* CaF2 (calcium fluoride) (space group Fm-3m), uniaxially strained by +3% along [001]: HSE06@PBE calculated smallest direct gap 9.578 eV; vs lab value: unstrained CaF2 (Fm-3m): smallest direct gap 12.1 eV (far-UV reflectance)
* InN4Sc2Y (space group P2/m): DFT-HSE06 calculated smallest direct gap 1.888 eV
* LuAlO3 (LuAP) (space group R3c): DFT-r2SCAN calculated smallest direct gap 5.963 eV
* ordered AlAs0.5Sb0.5 (space group P-4m2): DFT-r2SCAN calculated smallest direct gap 1.053 eV
* MgZn2O3 (space group Cm): HSE06@PBE calculated smallest direct gap 3.151 eV; vs lab value: MgZn2O3 (alloy, P63mc): band gap 3.99 eV (film, optical transmission)
* ordered Hf0.5Ti0.5O2 (space group I-4m2), biaxially strained by +1.5% in the (001) plane, cell otherwise fixed: DFT-PBE calculated smallest direct gap 2.368 eV
* AlSb (aluminum antimonide): GW (G₀W₀@PBE) calculated smallest direct gap 2.027 eV; vs lab value: smallest direct gap 2.3 eV
* SnO2 (tin dioxide) (space group Pbca): DFT-r2SCAN calculated smallest direct gap 1.580 eV; vs lab value: SnO2 (P42/mnm): band gap 3.5 eV (approximate)
* In4TeSe2S (space group P3m1): r²SCAN+D3(BJ) calculated smallest direct gap 0.628 eV
* ordered Sc0.5Al0.5N (space group P3m1), under 3 GPa pressure: GW (G₀W₀@PBE) calculated smallest direct gap 4.417 eV
* B4N3P (space group Amm2): DFT-HSE06 calculated smallest direct gap 1.995 eV
* thortveitite-type indium disilicate, ε = +2.4% along [100], all other strain components zero: DFT-PBEsol calculated smallest direct gap 2.695 eV
* HfMoO5 (space group C2), under 8 GPa pressure: HSE06@PBE calculated smallest direct gap 3.820 eV
* zinc-blende Si0.5Sn0.5: DFT-HSE06 calculated smallest direct gap 1.304 eV
* AlBN2 (space group R3m), biaxially strained by +2% in the (0001) plane, cell otherwise fixed: GW (G₀W₀@PBE) calculated smallest direct gap 5.511 eV
* rock-salt lead selenide, under 1 GPa pressure: DFT-PBEsol calculated smallest direct gap 0.235 eV; vs lab value: PbSe (rocksalt, Fm-3m) at ambient pressure: smallest direct gap 0.29 eV (300 K, direct)
* ordered Sn0.5Si0.5O2 (space group I4_1md): PBE0@PBE calculated smallest direct gap 5.022 eV
* GaAs (gallium arsenide): PBE0 calculated smallest direct gap 1.274 eV; vs lab value: band gap 1.42 eV (zincblende, 300 K, spectroscopic ellipsometry)
* ordered Mg0.5Zn0.5Se0.75Te0.25 (space group Cm): HSE06@PBE calculated smallest direct gap 2.240 eV
* alpha-aluminum fluoride, [1-100]–[11-20] shear strain: +1.5%: HSE06@PBE calculated smallest direct gap 10.24 eV; vs lab value: unstrained AlF3 (R-3c): band gap 11.0 eV (approximate value)
* AlGa2P3 (space group P3m1), -1.2% equibiaxial strain in (0001): RPBE+D3(BJ) calculated smallest direct gap 2.027 eV
* CdH2O2 (space group P-3m1), -1.6% equibiaxial strain in (0001): HSE06@PBE calculated smallest direct gap 3.690 eV
* GeN4Si2 (space group Pm), -1.5% equibiaxial strain in (010): HSE06@PBE calculated smallest direct gap 5.307 eV
* ordered CuIn0.75Ga0.25O2 (space group P2/m), uniaxially strained by +3% along [100]: DFT-HSE06 calculated smallest direct gap 1.932 eV
* KO6Sn2Y (space group Amm2): HSE06@PBE calculated smallest direct gap 3.983 eV
* wurtzite CdS (space group P63mc), at 4 GPa: DFT-PBE calculated smallest direct gap 1.262 eV; vs lab value: CdS (P63mc) at ambient pressure: band gap 2.58 eV (at 1.3 K)
* CaCdO4Zn2 (space group Amm2), biaxially strained by +3% in the (010) plane, cell otherwise fixed: DFT-PBEsol calculated smallest direct gap 0.689 eV
* α-lithium aluminate (space group R-3m), biaxially strained by +2% in the (0001) plane, cell otherwise fixed: HSE06@PBE calculated smallest direct gap 7.549 eV
* ordered KTa0.5Nb0.5O3 (space group P4mm), -2% equibiaxial strain in (001): GW (G₀W₀@PBE) calculated smallest direct gap 3.944 eV
* FeH6MgSr (space group F-43m), constrained to the CaMgFeH6 lattice: mBJ calculated smallest direct gap 3.012 eV
* ordered Sn0.5Si0.5HfO4 (space group Immm): PBE0@PBE calculated smallest direct gap 4.673 eV
* ordered Mg0.75Zn0.25O (space group C2/m): HSE06@PBE calculated smallest direct gap 5.226 eV